Computed values

| Formula | Symmetry | System | Theory | V/N [A^3/atom] | lab value |
|---|---|---|---|---|---|
| hexagonal TiC | P63/mmc, no. 194 | at 6 GPa | MEAM (force field) | 10.8 | TiC (Fm-3m) at ambient pressure: volume 10.13 Å³/atom (diffraction) |
| triclinic C2ClNO | P-1, no. 2 | at 0.5 GPa | r²SCAN+D3(BJ) | 16.1 | - |